DFT results

| Formula | Space group | Case | Functional | Remark | Result | experiment |
|---|---|---|---|---|---|---|
| P4S5 | P21/m, no. 11 | at 1 GPa | r2SCAN+D3(BJ) | - | volume per atom 21.5 Å^3/atom | P4S5 (P21/m) at ambient pressure: volume = 23.20 Å³/atom (diffraction) |
| body-centered tetragonal Sn | I4/mmm, no. 139 | - | PET-MAD-S 1.6 (machine-learned potential) | - | second-order elastic constant C44 17.28 GPa; VRH Poisson's ratio 0.441; longitudinal wave speed cL in a polycrystal 2.604 km s⁻¹; transverse sound velocity vt of the polycrystalline aggregate 0.849 km s⁻¹; Debye characteristic temperature from elastic data 96.06 K | Sn (I41/amd): longitudinal speed of sound = 3.32 km/s (298 K), transverse speed of sound = 1.67 km/s (polycrystal, 295 K); Sn (beta (white tin), I41/amd): Poisson's ratio = 0.33; Sn (phase not stated): Debye temperature = 195 K (calorimetric, low temperature) |
| ZrSi2N4 | Pm | +2% uniaxial strain along [100] | DFT (PBE) | - | total energy per atom referenced to zero strain 1.961 meV/atom; stress along the uniaxial loading direction (positive for tension) 2.574 GPa | - |
| Hf2GeSiO8 | I-4 | - | DFT (PBEsol) | doubtful | harmonic average of the effective mass of holes over crystal directions 1.428 m0 | - |
| ordered Ge0.25Si0.75O2 | C2, no. 5 | +2.4% biaxial strain in the (001) plane, other dimensions held | HSE06@PBE | - | calculated Eg (direct) 6.748 eV | - |
| Pd2Si | I4/mmm, no. 139 | - | r2SCAN meta-GGA | - | density of states N(E) averaged over approximately EF ± 0.2 eV 0.406 states/eV per atom; average Fermi velocity 7.475 10⁵ m/s | - |
| SrZn2P2 | P-3m1, no. 164 | +1.5% shear strain between [11-20] and [0001] | DFT (PBEsol) | - | mean nearest-neighbor separation 2.546 Å; shortest P–X distance (X in the first shell) 2.428 Å; distance from phosphorus to the furthest atom in its first coordination sphere 2.498 Å | - |
| ordered Hf0.2Ti0.8Se2 | P-3m1, no. 164 | - | DFT-LDA | - | volume per atom 20.4 Å^3/atom | - |
| W2MoN3 | P3m1, no. 156 | +2% biaxial strain in the (0001) plane | rVV10 | - | volume per atom 12.4 Å^3/atom | - |
| GeTe | - | nanosheet | rVV10 | - | EA 3.53 eV | - |
| PdCo3GeSi3 | R3 | +2% biaxial strain in the (0001) plane | r2SCAN+rVV10 | - | density of states N(E) averaged over approximately EF ± 0.2 eV 0.410 states/eV per atom; total energy per atom referenced to zero strain 9.531 meV/atom; average in-plane stress (tensile positive) 6.316 GPa | - |
| CrSSe | P3m1, no. 156 | -3% biaxial strain in the (0001) plane | DFT-LDA | - | calculated electronic band gap 0.00 eV | - |
| bcc Fe | Im-3m | - | DFT (PBE) | - | density of states N(E) averaged over approximately EF ± 0.2 eV 0.925 states/eV per atom; average Fermi velocity 4.212 10⁵ m/s; spin polarisation near the Fermi level 45.84 %; largest single-site spin moment (m_max) 2.132 μ_B | ordered moment = 2.18 μB (for Fe, net of 3d and 4s parts, neutron diffraction) |
| In4AlBN6 | P3m1, no. 156 | - | r2SCAN meta-GGA | - | calculated Eg (direct) 0.384 eV | - |
| Zr3Mn8Si | P3m1 | +1.2% uniaxial strain along [0001] | DFT (PBE) | - | net magnetic moment μ 0.11 μB/atom | - |
| CrNbS4 | P-6m2, no. 187 | +0.5% biaxial strain in the (0001) plane | rVV10 | doubtful | volume per atom 18.5 Å^3/atom | - |
| Bh CoPt | P-6m2, no. 187 | - | DFT (PBE) | - | net magnetic moment μ 1.10 μB/atom | CoPt (P4/mmm): saturation moment per atom = 1.2 μB (magnetization) |
| Ga7Sb6As | R3m, no. 160 | - | PET-OMAD-S (machine-learned potential) | - | second-order elastic constant C44 23.86 GPa; VRH Poisson's ratio 0.270; empirical Vickers hardness estimate 4.088 GPa; longitudinal wave speed cL in a polycrystal 3.939 km s⁻¹; transverse sound velocity vt of the polycrystalline aggregate 2.210 km s⁻¹; Debye characteristic temperature from elastic data 242.1 K | - |
| ZrNb3Si2C6 | P3m1, no. 156 | - | DFT (PBE) | - | volume per atom 13.4 Å^3/atom | - |
| GePb2C2Sn | Imm2 | - | WC | - | density of states N(E) averaged over approximately EF ± 0.2 eV 0.105 states/eV per atom | - |
| Cd4SeTe3 | P-4m2 | - | r2SCAN meta-GGA | - | E_f -0.60 eV per atom | - |
| CuVAsO6 | Cc, no. 9 | - | r2SCAN+rVV10 | - | largest single-site spin moment (m_max) 0.711 μ_B | - |
| Ti2PtAl5 | P2, no. 3 | - | DFT (PBEsol) | - | density of states N(E) averaged over approximately EF ± 0.2 eV 0.567 states/eV per atom | - |
| Ga7N2P3As2 | Cm | - | DFT (PBEsol) | - | volume per atom 17.8 Å^3/atom | - |
| Al6P5As | P3m1, no. 156 | - | PBE+D3 | - | E_f -0.65 eV per atom | - |
| MoO3 | Pm-3m | on the lattice of OsO3 | DFT (PBE) | - | polycrystalline shear modulus in the Voigt-Reuss-Hill approximation 116.9 GPa; Young's modulus E in the Hill approximation 302.4 GPa; second-order elastic constant C12 59.71 GPa; second-order elastic constant C44 59.99 GPa; transverse sound velocity vt of the polycrystalline aggregate 5.128 km s⁻¹; Debye characteristic temperature from elastic data 716.6 K | unstrained MoO3 (Pnma): Debye temperature = 340 K (calorimetric, specific heat) |
| ordered AlSb0.5As0.5 | P-4m2, no. 115 | - | DFT (PBEsol) | - | volume per atom 26.0 Å^3/atom | - |
| ordered Sn0.1Si0.4Ge0.5 | Cm, no. 8 | - | GFN1-xTB (tight binding) | - | calculated Eg (direct) 0.264 eV | - |
| AgAl | P-6m2 | +0.8% uniaxial strain along [0001] | DFT (PBE) | - | average strain perpendicular to the loading direction -0.226 % | - |
| InGaAl2P4 | R3m | - | SevenNet-l3i5 (machine-learned potential) | - | wavenumber of the lowest-lying optical phonon at the Brillouin zone centre (negative if imaginary) 55.49 cm-1 | - |
| gray Se | - | - | PBE+D3(BJ) | doubtful: it relaxed to a cell whose proportions differ from the given one's by over 8% | volume per atom 24.4 Å^3/atom | volume = 26.10 Å³/atom (diffraction) |
| ordered In0.5Ga0.5As | P3m1, no. 156 | - | LAK | - | calculated Eg (direct) 0.201 eV | In0.5Ga0.5As (alloy, F-43m): band gap = 0.72 eV (polycrystal, 300 K, direct, n = 5e16 to 2.5e18 cm-3, photoconductivity) |